HfTiV2O8 (space group Imm2) (-0.8% biaxial strain in the (001) plane) was studied in DFT-LDA, where its longest distance from V to its first shell of neighbours equals 1.965 Å and its strain normal to the (001) plane equals 0.588 %.
Within DFT (PBEsol), PbZrO3 (space group Amm2) (at 1.5 GPa) is found to have a theoretical band gap of 2.5 eV.
Ag3Cu3Sn2 (space group Pm) (+0.75% biaxial strain in the (001) plane) was studied in PET-OMAD-S (machine-learned potential), where its energy relative to the unstrained cell equals 0.401 meV/atom and its mean in-plane stress, positive in tension equals 0.542 GPa.
Within DFT (PBE), K3NaHg8 (space group P3m1) is found to have a density of 7.717 g/cm³, a mean distance to the nearest neighbour of 3.308 Å, a lattice constant a of 6.466 Å, a lattice constant c of 10.37 Å and a mean distance from the Hg site to its first shell of neighbours of 3.480 Å.
HfVCSi (space group R3m) was studied in DFT (PBEsol) (remark: doubtful: the average over energy may be far from the value at the Fermi level itself, and can even change the other way), where its density of states within about 0.2 eV of the Fermi level equals 0.694 states/eV per atom.
Within PET-OMat-S (machine-learned potential), rock-salt PbSe (space group Fm-3m) (+1.6% biaxial strain in the (110) plane, other dimensions held) is found to have an energy relative to the unstrained cell of 4.804 meV/atom and a mean in-plane stress, positive in tension of 1.578 GPa.
Measurements on unstrained Si (4-layer polytype, P63/mmc) find a highest zone-centre phonon of 516 cm⁻¹ (powder, Raman at room temperature). hexagonal diamond Si (space group P63/mmc) (+2.4% uniaxial strain along [0001], other dimensions held) was studied in GFN1-xTB (tight binding) (remark: without LO-TO splitting), where its highest zone-center phonon frequency equals 423 cm-1.
Within PET-OMat-S (machine-learned potential), ZrSnSe4 (space group P-3m1) (remark: doubtful: it includes the strain energy of another functional's geometry) is found to have a formation energy of -0.8 eV/atom.
In experiments on Nb2O5 (phase not stated), the formation enthalpy is -462.96 kcal/mol (298 K). Within PBE+D3(BJ), Nb2O5 (space group Pmmn) is found to have a formation energy of -2.7 eV/atom.
Within DFT (r2SCAN), Cd3MgTe2Se2 (space group Pm) is found to have a hole mass (harmonic mean over directions) of 0.341 m_e.
La2ScAlO6 (space group C2/m) (+3% biaxial strain in the (100) plane) was studied in DFT (r2SCAN), where its volume equals 13 Å³/atom.
Within DFT (PBE), Ba2HfO4 (space group I4/mmm) (at 4 GPa) is found to have a shear modulus (Hill average) of 63.61 GPa, a Young's modulus (Hill average) of 164.0 GPa, an elastic constant C11 of 254.9 GPa, an elastic constant C12 of 66.61 GPa and an elastic constant C13 of 75.95 GPa.